DFT results

- ordered Cd<sub>0.5</sub>Mg<sub>0.5</sub>Ga<sub>2</sub>O<sub>4</sub> (space group #216), ε<sub>biax</sub> = +2% in the (001) plane: PBE+D3 (remark: doubtful) hole conductivity effective mass (directional harmonic mean) 1.046 m₀
- InGaAl2P4 (space group P3m1), P3m1 order with 20% unlike pairs: MACE-MPA-0 (machine-learned potential) mean atomic volume 22.2 Å³/atom
- NbVO<sub>5</sub> (space group #8), ε<sub>biax</sub> = -2.4% in the (001) plane: r²SCAN mean in-plane stress σ<sub>∥</sub> (positive = tensile) -7.304 GPa
- ordered GaP<sub>0.25</sub>As<sub>0.75</sub> (space group #156): GFN1-xTB (tight binding) mean atomic volume 23.6 Å³/atom
- ZrSi<sub>6</sub>C<sub>5</sub>Ge<sub>2</sub> (space group #160): r²SCAN (remark: doubtful: it includes the strain energy of another functional's geometry) formation enthalpy 0.12 eV atom⁻¹
- BaAl<sub>2</sub>ZrO<sub>6</sub> (space group #123): rSCAN hole conductivity effective mass (directional harmonic mean) 1.883 m₀
- Li<sub>3</sub>Al (space group #139): PET-MAD-S 1.6 (machine-learned potential) mean atomic volume 17.0 Å³/atom
- LiNbCl<sub>6</sub> (space group #148): GGA-PBEsol lattice parameter along the a axis 6.152 Å, unit cell dimension c 16.74 Å, volumetric mass density 2.838 g/cm³, mean nearest-neighbour distance 2.377 Å, d<sub>min</sub>(Nb–first shell) 2.352 Å, distance from Nb to its farthest first-shell neighbor 2.352 Å
- face-centered cubic W: DFT-LDA (remark: doubtful: the cell is unstable against strain in DFT) C<sub>11</sub> 94.46 GPa, C<sub>12</sub> 429.2 GPa, C<sub>44</sub> -118.0 GPa
- Nb<sub>2</sub>ZrO<sub>6</sub> (space group #71), ε<sub>biax</sub> = -1.5% in the (001) plane: GGA-PBE (remark: doubtful) strain-induced change in total energy 5.671 meV atom⁻¹
- NdGeSi (space group #74), ε<sub>biax</sub> = -1.5% in the (001) plane: GGA-PBE magnetization M 1.15 μB/atom
- tetragonal GeO<sub>2</sub>, [110]–[001] shear strain: +4.5%: LDA (VWN) calculated energy gap 1.10 eV; vs measured: unstrained GeO2 (rutile, P42/mnm): band gap = 4.6 eV (single crystal, spectroscopic ellipsometry)
- Ni<sub>3</sub>Pd (space group #187): MACE-MPA-0 (machine-learned potential) mean atomic volume 12.2 Å³/atom
- ordered Cs<sub>3</sub>Cd<sub>0.5</sub>Zn<sub>0.5</sub>Br<sub>5</sub> (space group #121), ε<sub>biax</sub> = +2% in the (001) plane: GGA-PBE mean atomic volume 43.7 Å³/atom
- ReMoSe<sub>4</sub> (space group #11): SCAN density of electronic states g(E) within roughly 0.4 eV on either side of the Fermi level 0.294 states/eV per atom
- Cd<sub>3</sub>Mg<sub>3</sub>SeTe<sub>5</sub> (space group #8): PET-OMat-S (machine-learned potential) (remark: without LO-TO splitting) highest Γ-point phonon frequency 272 cm⁻¹
- MnRu<sub>3</sub>B<sub>2</sub>C<sub>2</sub> (space group #187): GGA-PBEsol (remark: doubtful) magnetization M 0.20 μB/atom
- CuSbOSe (space group #160), at 2 gigapascals: GGA-PBEsol relative volume variation -2.460 %
- Au<sub>6</sub>STeCl<sub>2</sub> (space group #5): PET-OMat-S (machine-learned potential) (remark: without LO-TO splitting) highest Γ-point phonon frequency 256 cm⁻¹
- MoRu5 (space group Cm): GGA-PBEsol calculated energy gap 0.00 eV
- YH<sub>2</sub>F (space group #123), at 1.5 gigapascals: HSE06@PBE calculated energy gap 3.68 eV
- Be<sub>2</sub>CGe (space group #194): GGA-PBE mean atomic volume 11.2 Å³/atom
- ZrPCl (space group #156), ε<sub>biax</sub> = +1.2% in the (0001) plane: PBE+D3(BJ) strain-induced change in total energy 2.003 meV atom⁻¹, mean in-plane stress σ<sub>∥</sub> (positive = tensile) 1.434 GPa
- ordered Sn<sub>0.5</sub>Si<sub>0.5</sub>O<sub>2</sub> (space group #4): MACE-MPA-0 (machine-learned potential) (remark: without LO-TO splitting) highest Γ-point phonon frequency 1034 cm⁻¹
- HfSn3O8 (space group Pmmm): GGA-PBE distance from Hf to its farthest first-shell neighbor 2.098 Å
- LiScSe<sub>2</sub> (space group #74): rSCAN electron effective mass 0.44 m₀
- ordered Ge<sub>0.625</sub>Si<sub>0.375</sub> (space group #160), ε<sub>biax</sub> = +1.5% in the (0001) plane: DFT-LDA mean atomic volume 21.7 Å³/atom
- In<sub>3</sub>NPAs (space group #156), ε<sub>biax</sub> = +3% in the (0001) plane: GGA-PBE ε<sub>zz</sub> (z normal to the (0001) plane) -1.825 %
- WZ InAs, ε<sub>biax</sub> = +1% in the (11-20) plane: GGA-PBEsol mean atomic volume 28.6 Å³/atom; vs measured: unstrained InAs (F-43m): volume = 27.79 Å³/atom (diffraction)
- KNi<sub>3</sub>Sn<sub>3</sub> (space group #59): GGA-PBE lattice parameter along the a axis 4.289 Å, lattice parameter b 7.430 Å, unit cell dimension c 8.657 Å
- Cs<sub>2</sub>PbSnCl<sub>6</sub> (space group #83), -2% strain applied along the [110] axis: GGA-PBE hole conductivity effective mass (directional harmonic mean) 0.225 m₀, strain-induced change in total energy 1.524 meV atom⁻¹, uniaxial tensile stress (negative in compression) -0.674 GPa
- TiTaRu<sub>2</sub> (space group #123): GGA-PBE C<sub>13</sub> 208.4 GPa, C<sub>33</sub> 291.9 GPa, C<sub>44</sub> 88.00 GPa, unscreened plasma energy averaged over polarisation directions 4.545 eV, basal-plane Drude plasma energy ħω_p 4.465 eV, c-axis Drude plasma frequency 4.701 eV